Calculated properties

PrRuSi [P4/nmm], on the lattice of PrCoSi | LDA+SOC (remark: 4f moments left out) | DOS within ~0.2 eV of E$_F$ 0.756 states/eV per atom | maximum spin magnetic moment on a single atom 0.000 Bohr magnetons [experiment: unstrained PrRuSi (P4/nmm): ordered moment = 2.67 μB (for Pr, neutron diffraction)]
MoRu$_2$Si (molybdenum ruthenium silicide) [P4/mmm, No. 123] | PET-OMAD-S (machine-learned potential) | bulk modulus B 274 GPa
MgZnSn2O6 [R3] | HSE06 | ΔH$_f$ -1.85 eV/atom
sodium tetrachloromercurate [Cmmm, No. 65] | PBEsol | electron effective mass 0.51 m0
Mo-Cr compound MoCr$_7$ [I4/mmm, No. 139], +1% biaxial strain in the (001) plane | LDA | DOS within ~0.2 eV of E$_F$ 0.784 states/eV per atom
BeZn$_3$S$_4$ (beryllium zinc sulfide) [P$\bar{4}$3m, No. 215], -0.8% uniaxial strain along [001] | HSEsol | calculated minimum direct band gap 3.870 eV
Al2 As1 In1 Sb2 [P3m1, No. 156] | LDA | V/N 28.0 Å^3/atom
Zr-Ag-Sn compound ZrAgSn [F$\bar{4}$3m, No. 216] | PBEsol | DOS within ~0.2 eV of E$_F$ 0.649 states/eV per atom | average band velocity magnitude at E$_F$ 4.415 10⁵ m/s | Hill shear modulus 32.99 GPa | Hill-averaged Young's modulus 89.64 GPa | c$_{11}$ 136.7 GPa | c$_{12}$ 90.29 GPa